formula, space group, case, theory, remark, average volume per atom [Å^3/atom], lab value
Al3N2P, Imm2, -, PBEsol, -, 13, -
CrFeB2, Amm2, -, r2SCAN, -, 8, -
Ir3SnPb2, R32, -, HSE12s, -, 20, -
MgCd3S2Se2, R3m, (0001) in-plane biaxial strain of -2%, HSE06, -, 20, -
Hf3Ti3MoW2Cu3, Imm2, -, HSE06, -, 16, -
Ag2Pd2AuSn, P1, -, rev-vdW-DF2, -, 17, -
TiV3Mo2C3, P3m1, -, PBEsol, -, 11, -
NbAgCo3Ni, R3m, -, HSE06, "doubtful: the cells may be in different spin or electronic states, so their differences needn't come from the stated change", 13, -
InGa3Te3S, P3m1, (0001) in-plane biaxial strain of -2%, PET-OMAD-S+D3(BJ) (machine-learned potential), -, 26, -
InAl4PAs4, R3m, (0001) in-plane biaxial strain of +3%, PET-OMat-S+D3(BJ) (machine-learned potential), -, 24, -
SrI2, R-3m, -, HSE06+D3, -, 48, SrI2 (Pbca): volume 41.45 Å³/atom (diffraction)
Sr2SiF8, C2/m, -, LDA, -, 13, -